Within optB88-vdW, the gold tin antimonide AuSn₂Sb₂ [Aea2, #41] (-2% (001) biaxial strain) (remark: doubtful) is found to have a density of states N(E) averaged over approximately EF ± 0.2 eV of 0.482 states/eV per atom.
Sn5Ge7 [P3] was studied in PBE, where its lattice constant a equals 7.483 Å, its lattice parameter c equals 7.129 Å, its mass density equals 5.293 g/cm3, its average nearest-neighbor distance ⟨dNN⟩ equals 2.599 Å, its smallest first-neighbour distance of tin equals 2.631 Å and its longest Sn–neighbour distance in the first coordination sphere equals 2.805 Å.
ordered Sn₀.₇₅Si₀.₂₅O₂ [R-3, #148] (+0.5% (0001) biaxial strain) was studied in MACE-MPA-0 (machine-learned potential), where its atomic volume equals 10.4 Å³ per atom.
the lanthanum ruthenium bismuth oxide LaRu₂BiO₆ [R32, #155] was studied in r2SCAN, where its atomic volume equals 12.3 Å³ per atom.
Within PBE, Cs3RbPt2Cl12 [P-4m2] (+6.75% shear strain between [001] and [100]) is found to have a static εr of 6.7.
the ruthenium germanide RuGe [Pm-3m, #221] (at the lattice parameters of RuSi) was studied in CHGNet 0.3.0 (machine-learned potential), where its Hill shear modulus equals 32.12 GPa, its Hill-averaged Young's modulus equals 93.95 GPa, its C11 equals 445.6 GPa, its C12 equals 406.2 GPa, its C44 equals 44.52 GPa and its Hill-averaged Poisson ratio equals 0.463.
Within PBEsol, Zn2SSe [P3m1] is found to have a hole conductivity effective mass (directional harmonic mean) of 0.365 m₀.
the cobalt indium phosphide Co₄InP [P-6m2, #187] was studied in PBE, where its density of states N(E) averaged over approximately EF ± 0.2 eV equals 1.525 states/eV per atom, its spin polarization near EF equals -50.01 % and its maximum site-projected spin moment equals 1.170 Bohr magnetons.
When unstrained La2O2S (P-3m1) is measured, the volume is 19.70 Å³/atom (diffraction). Within PBEsol, hexagonal La₂O₂S (uniaxial [0001] strain of +1.2%) is found to have an atomic volume of 19.3 Å³ per atom.
Within revTPSS, ScTaN2 [P63/mmc] (+0.75% shear strain between [11-20] and [0001]) is found to have a computed Eg of 0.00 eV.
Within PBEsol, CdFeTe2 [P-4m2] (+3% biaxial strain in the (001) plane) is found to have a computed Eg of 0.00 eV.
Within rigid-ion Morse (force field), ordered Si₀.₅Ge₀.₅O₂ [F-43m, #216] (remark: without LO-TO splitting) is found to have a highest phonon wavenumber at q = 0 (without LO–TO splitting) of 1112 cm-1.
Measurements on BaTiO3 (P4mm) find a formation enthalpy of -1653 kJ/mol (298 K). Within PW91, cubic perovskite BaTiO₃ is found to have an E_form of -3.30 eV per atom.
Within GW (G₀W₀@PBE), Cs2IBr [P4/mmm] is found to have a computed Eg of 5.76 eV.
Within PET-OMat-S (machine-learned potential), CoB [Cmcm] (remark: without LO-TO splitting) is found to have a highest phonon wavenumber at q = 0 (without LO–TO splitting) of 679 cm-1.
the lithium copper sulfide LiCuS [F-43m, #216] was studied in PBEsol, where its bulk elastic modulus equals 77 GPa.